First-principles data

- Ca3Mn4Sc2O11 [Cm]: r2SCAN+U density 4.38 g/cm3, energy relative to competing phases 71 meV/atom
- Ca4FeO5 [C2/m]: r2SCAN+U density 3.79 g/cm3, energy relative to competing phases 38 meV/atom
- NaFe2Al3O9 [P-3]: the learned potential PET-OMATPES, at its own relaxed structure and not DFT's equilibrium volume predicted by a machine-learned interatomic potential 9.37 Å³ per atom, ML-potential energy of formation for structures optimised with the same potential -2.397 eV atom⁻¹, formation energy with respect to competing phases, with relaxations and energies from the same ML interatomic potential 8 meV/atom
- Ta2CuBe3 [R-3m]: r²SCAN enthalpy of formation -0.16 eV atom⁻¹
- EuNiAs [P6_3/mmc]: r²SCAN net magnetic moment μ 2.19 μB per atom
- VNi3 [I4/mmm]: r²SCAN K_0 235 GPa
- vaterite lutetium orthoborate [C2/c]: r²SCAN average volume per atom 10.4 Å³ per atom [lab value: LuBO3 (R-3c): volume 11.31 Å³/atom (diffraction)]
- CaCe2PbN [P4/mmm]: r²SCAN density 7.25 g/cm3, energy relative to competing phases 12 meV/atom, E_coh per atom 4.60 eV atom⁻¹, total DOS at the Fermi energy 0.51 per eV per atom
- hexagonal lanthanum oxysulphide: HSE calculated smallest valence-to-conduction band separation at the same k-point 4.45 eV
- Na5LiO3 [C2/m]: GGA-PBE enthalpy of formation -1.27 eV atom⁻¹
- lanthanum lutetium oxide (LaLuO3) [P2_1/m]: HSE calculated smallest valence-to-conduction band separation at the same k-point 5.64 eV, density 8.28 g/cm3 [lab value: LaLuO3 (Pnma): optical gap 5.6 eV (at an unstated temperature, on a single crystal)]
- Na4SnSe4 [P-421c]: r2SCAN+rVV10 average volume per atom 26.4 Å³ per atom
- BaAu2O4 [I4_1/a]: GGA-PBE calculated VBM–CBM gap 1.47 eV
- CsIrCl5 [P2/c]: r2SCAN+rVV10 largest local moment 0.46 Bohr magnetons, μ_0M 0.00 T, magnetic energy difference ΔE = E_other − E_FM (lowest-energy other order) -2 meV per magnetic atom
- Na2CuSbS4 [I-42m]: r²SCAN density 3.06 g/cm3, energy relative to competing phases 89 meV/atom
- SrTaO2N [P4/mbm]: GGA-PBE enthalpy of formation -2.34 eV atom⁻¹
- RbMnF6 [Fm-3m]: r2SCAN+U density 2.23 g/cm3, energy relative to competing phases 98 meV/atom
- NiZr2N2 [I4/mmm]: r²SCAN (remark: the magnetic order is undecided) net magnetic moment μ 0.07 μB per atom
- CdRh2Se4 [Fd-3m]: r2SCAN+rVV10 density 6.97 g/cm3, energy relative to competing phases 11 meV/atom, E_coh per atom 3.97 eV atom⁻¹
- Re2Ni3Si [P6_3/mmc]: r²SCAN density 13.79 g/cm3, energy relative to competing phases 60 meV/atom, E_coh per atom 5.88 eV atom⁻¹, total DOS at the Fermi energy 0.70 per eV per atom
- Li5SiN3 [C2/m]: GGA-PBE calculated VBM–CBM gap 2.43 eV
- CdNi2TeO6 [R3]: a Pourbaix diagram (r2SCAN+U, with tabulated energies of ions and oxides) worst-case fractional loss of atoms except O and H by dissolution or volatilisation at pH 14 for potentials from 0.6 to 1.5 V 50 %, volume ratio of oxygen-containing solid products to the parent phase at its least stable potential between 0.6 and 1.5 V at pH 14 0.8
- SrMo2O4 [P21/m]: r2SCAN+U largest local moment 1.71 Bohr magnetons, μ_0M 0.00 T
- Li2Ti2O5 [P2/m]: LDA enthalpy of formation -3.07 eV atom⁻¹